Simulation summary

Ti2Hf2SSe7 (space group P3m1, No. 156), +1% isotropic strain within the (0001) plane / r2SCAN+D3(BJ) / cell volume per atom: 24 Å³/atom
Pb4CdS2Se3 (space group Imm2, No. 44) / HSE / cell volume per atom: 36 Å³/atom
In6PSb5 (space group C222, No. 21) / GGA-PBEsol / cell volume per atom: 33 Å³/atom
SnSi4 (space group C2/m, No. 12) / LDA / cell volume per atom: 22 Å³/atom
Pt3Rh (space group P4/mmm, No. 123) / MACE-MPA-0 (machine-learned potential) / cell volume per atom: 15 Å³/atom
NbLaBa2O6 (space group R-3, No. 148), -0.8% isotropic strain within the (0001) plane / r²SCAN / cell volume per atom: 16 Å³/atom; vs expt.: unstrained NbLaBa2O6 (C2/m): volume = 16.10 Å³/atom (diffraction)
Zr2Hf (space group P6/mmm, No. 191), -0.5% isotropic strain within the (0001) plane / HSE / cell volume per atom: 23 Å³/atom
LiAgRh4 (space group Pmmm, No. 47) / HISS+SOC / cell volume per atom: 14 Å³/atom
Mo2ZrC (space group P63/mmc, No. 194) / PET-OMat-S (machine-learned potential) / cell volume per atom: 15 Å³/atom
SnGePb4 (space group P3m1, No. 156) / PET-OMAD-S (machine-learned potential) / cell volume per atom: 37 Å³/atom
NaBrF2 (space group P63/mmc, No. 194), -1.5% uniaxial deformation along [0001] / PET-MAD-S 1.6 (machine-learned potential) / cell volume per atom: 18 Å³/atom
AlGaSTe2 (space group Cc) / GGA-PBEsol / cell volume per atom: 28 Å³/atom
TeSe3O (space group P1), +1% biaxial strain in the (010) plane / r2SCAN50 / cell volume per atom: 29 Å³/atom
beta-WB, +0.5% uniaxial deformation along [001] / HSE / cell volume per atom: 10 Å³/atom; vs expt.: unstrained WB (I41/amd): volume = 10.27 Å³/atom (diffraction)
Al3GaSb4 (space group P-43m, No. 215) / r²SCAN / cell volume per atom: 29 Å³/atom
Ag2SbTe (space group P-6m2) / mBEEF / cell volume per atom: 24 Å³/atom
YHTeSe (space group Pm) / PET-OMAD-S+D3(BJ) (machine-learned potential) / cell volume per atom: 24 Å³/atom
CaSrS4 (space group P2/c, No. 13) / GGA-PBEsol / cell volume per atom: 24 Å³/atom
In2NaRbSi2 (space group P4mm, No. 99) / vdW-DF2 / cell volume per atom: 32 Å³/atom
TiAg2MgS4 (space group I-42m, No. 121) / GGA-PBEsol / cell volume per atom: 22 Å³/atom
Sn2GeSi7 (space group R3m, No. 160) / SevenNet-0 (machine-learned potential) / cell volume per atom: 23 Å³/atom
ZrTi3C4 (space group Cmmm) / HSE / cell volume per atom: 11 Å³/atom
Ru3NbTaW (space group P4mm, No. 99) / r²SCAN / cell volume per atom: 16 Å³/atom
CoIrRuNb (space group Pmmm, No. 47), +1.6% isotropic strain within the (001) plane / GGA-PBEsol / cell volume per atom: 14 Å³/atom
MnNb4 (space group I4/m, No. 87), +3% isotropic strain within the (001) plane / GGA-PBEsol / cell volume per atom: 17 Å³/atom
LaCoNiB2 (space group I-4m2) / r²SCAN / cell volume per atom: 13 Å³/atom
ZnHgSe2 (space group R3m, No. 160) / MACE-MPA-0 (machine-learned potential) / cell volume per atom: 27 Å³/atom
AlFeGe (space group P4/nmm, No. 129) / HISS / cell volume per atom: 14 Å³/atom
AuLi (space group P213) / LDA / cell volume per atom: 14 Å³/atom
Pd3Ge (space group I4/mcm, No. 140) / r²SCAN / cell volume per atom: 15 Å³/atom
InRhTiMg (space group F-43m, No. 216) / WC / cell volume per atom: 16 Å³/atom
InPt5P (space group P4/mmm, No. 123) / GGA-PBEsol / cell volume per atom: 16 Å³/atom